We ran PBEsol on the chromium molybdenum oxide CrMoO6 (No. 90) and found that its volume is 13.5 Å³/atom.

When ZrTiGe2Si2 (No. 3) (-0.5% biaxial strain in the (001) plane) is calculated with PBE, the density of states within about 0.4 eV of the Fermi level is 0.375 states/eV per atom, the energy relative to the unstrained cell is 0.754 meV/atom and the mean in-plane stress, positive in tension is -1.308 GPa.

When AlGa2BN4 (No. 6) is calculated with LAK, the electron effective mass is 0.30 m_e.

When the potassium palladium hydride K2PdH4 (No. 139) is calculated with MACE-MPA-0 (machine-learned potential), the volume is 17.9 Å³/atom.

When the Ag-Tl compound AgTl (No. 123) (on the lattice of AgCd) is calculated with LDA, the density of states within about 0.2 eV of the Fermi level is 0.318 states/eV per atom, the shear modulus (Hill average) is 12.48 GPa, the Young's modulus (Hill average) is 36.51 GPa, the elastic constant C11 is 193.3 GPa, the elastic constant C12 is 155.0 GPa and the elastic constant C13 is 182.6 GPa.

We ran vdW-DF-C09 on Ruddlesden-Popper barium orthostannate and found that its volume is 16.6 Å³/atom. Measurements on it find a volume of 16.17 Å³/atom (diffraction).

We ran PBEsol on wurtzite indium arsenide (No. 186) and found that its volume is 28.1 Å³/atom. When InAs (F-43m) is measured, the volume is 27.79 Å³/atom (diffraction).

When rock-salt HgTe (Fm-3m) is calculated with r2SCAN (remark: doubtful: it includes the strain energy of another functional's geometry), the formation energy is -0.04 eV/atom. Measurements on HgTe (F-43m) find a formation enthalpy of -33.89 kJ/mol.

We ran PBE on YTaO4 (yttrium tantalate) (No. 4) (-0.5% biaxial strain in the (010) plane) and found that its lattice constant a is 5.174 Å, its lattice constant b is 5.240 Å, its lattice constant c is 5.400 Å, its density is 7.645 g/cm³, its mean distance to the nearest neighbour is 2.046 Å and its shortest distance from Ta to its first shell of neighbours is 1.969 Å. Experimentally, unstrained YTaO4 (phase not stated) has a density of 7.5 g/cm³ (Nb-activated phosphor).

We ran PBEsol on Be3ZnO3Se (No. 6) (-1.5% uniaxial strain along [100]) and found that its energy relative to the unstrained cell is 1.175 meV/atom and its uniaxial stress, positive in tension is -2.211 GPa.

When HfPtS2Se2 (No. 6) (+4.5% shear strain between [010] and [100]) is calculated with PBEsol, the calculated band gap is 0.30 eV.

When InAlPAs (No. 160) (+2% biaxial strain in the (0001) plane) is calculated with GFN1-xTB (tight binding) (remark: without LO-TO splitting), the highest zone-center phonon is 349 cm-1.

We ran r2SCAN on Sr3GaPO7 (P63mc) (remark: doubtful) and found that its hole mass (harmonic mean over directions) is 6.995 m_e.

When the barium strontium titanium oxide BaSr2Ti3O9 (No. 164) (+2.25% biaxial strain in the (0001) plane) is calculated with rigid-ion Morse (force field), the energy relative to the unstrained cell is 13.92 meV/atom and the mean in-plane stress, positive in tension is 7.723 GPa.

We ran HSE06 on HfZr2TiO8 (C222) and found that its calculated smallest direct gap is 4.593 eV.

We ran PBE on rhombohedral Sb (R-3m) (+0.75% uniaxial strain along [0001]) and found that its lattice constant a is 4.371 Å, its lattice constant c is 11.58 Å, its density is 6.333 g/cm³, its mean distance to the nearest neighbour is 2.953 Å, its shortest distance from Sb to its first shell of neighbours is 2.953 Å and its longest distance from Sb to its first shell of neighbours is 2.953 Å. Measurements on unstrained Sb (A7, R-3m) find a = 4.307, c = 11.273 Å (299 K). Measurements on unstrained Sb (hexagonal, R-3m) find a density of 6.69 g/cm³ (293 K).

We ran PBE+U on the tantalum niobium vanadium oxide TaNb2VO10 (No. 6) (at 12 GPa) and found that its electron effective mass is 1.40 m_e.

We ran LDA on the titanium vanadium tungsten germanide TiVWGe6 (No. 3) (+2.4% uniaxial strain along [010]) and found that its density of states within about 0.2 eV of the Fermi level is 0.499 states/eV per atom.

When TiRuO4 (P21/c) (+1% biaxial strain in the (010) plane) is calculated with PBE, the volume is 9.9 Å³/atom.

When ordered Hf0.25Zr0.75O2 (No. 47) is calculated with PBE, the volume is 13.0 Å³/atom.

When the Rh-Co compound RhCo (No. 166) (-1% uniaxial strain along [1-100]) is calculated with PBEsol, the density of states within about 0.2 eV of the Fermi level is 1.525 states/eV per atom, the mean Fermi velocity is 3.596 10⁵ m/s, the spin polarisation near the Fermi level is -15.22 %, the largest spin moment on one atom is 1.707 μB, the energy relative to the unstrained cell is 1.444 meV/atom and the uniaxial stress, positive in tension is -3.678 GPa.

We ran GW (G0W0@PBEsol) on SbBr3 (antimony tribromide) (No. 12) (-2.4% uniaxial strain along [100]) and found that its calculated band gap is 3.19 eV.

We ran r2SCAN on ordered ZrGe0.5Si1.5 (No. 5) (remark: doubtful: it includes the strain energy of another functional's geometry) and found that its formation energy is -0.51 eV/atom.

When MoGePt (No. 107) is calculated with MACE-MPA-0 (machine-learned potential) (remark: doubtful: it relaxed to a cell whose proportions differ from the given one's by over 8%), the lowest optical phonon at the zone centre (negative if imaginary) is 72.65 cm⁻¹.

When Cu2BiSbS4 (No. 11) (+1.2% uniaxial strain along [010]) is calculated with PET-OMat-S+D3(BJ) (machine-learned potential), the energy relative to the unstrained cell is 0.657 meV/atom and the uniaxial stress, positive in tension is 0.818 GPa.

When Li2PBiO6 (R3) is calculated with MACE-MPA-0 (machine-learned potential), the volume is 10.8 Å³/atom.

When K2Pb2PSb (No. 156) (on the lattice of K2Sn2PSb) is calculated with PET-MAD-S 1.6 (machine-learned potential), the shear modulus (Hill average) is 16.56 GPa, the Young's modulus (Hill average) is 41.91 GPa, the elastic constant C11 is 53.50 GPa, the elastic constant C12 is 20.76 GPa, the elastic constant C13 is 19.60 GPa and the elastic constant C33 is 42.96 GPa.

We ran MACE-MPA-0 (machine-learned potential) on the Ru-Ni-Al compound RuNiAl2 (No. 123) (+4.5% shear strain between [100] and [001]) (remark: without LO-TO splitting) and found that its highest zone-center phonon is 379 cm-1.

We ran r²SCAN+rVV10 on the yttrium scandium indium nitride YSc2InN4 (No. 139) (+6.75% shear strain between [110] and [001]) and found that its hole mass (harmonic mean over directions) is 0.410 m_e, its energy relative to the unstrained cell is 24.34 meV/atom and its shear stress is 9.167 GPa.

We ran r2SCAN on ordered Mg0.4Cd0.6Te (No. 160) (-2% uniaxial strain along [0001]) and found that its electron effective mass is 0.13 m_e.

When wurtzite BeS (P63mc) is calculated with PET-MAD-S 1.6 (machine-learned potential), the elastic constant C44 is 53.17 GPa.

We ran RPBE on an isolated sheet of ordered SnS0.75Se0.25 (+0.75% biaxial strain in its plane) and found that its calculated band gap is 0.95 eV.